First-principles data

rhombohedral ZnAl₄As₄Se [No. 160] by r2SCAN → refractive indices for light polarised (across c) 2.801, refractive indices for light polarised (along c) 2.817
boehmite (aluminum oxide hydroxide) [No. 36] by r²SCAN and r²SCAN+rVV10 → refractive indices for light polarised (along a) 1.641, refractive indices for light polarised (along b) 1.659, refractive indices for light polarised (along c) 1.668 [measured: refractive index = 1.646 (at 589 nm, least principal value, optical mineralogy), refractive index = 1.661 (at 589 nm, greatest principal value, optical mineralogy)]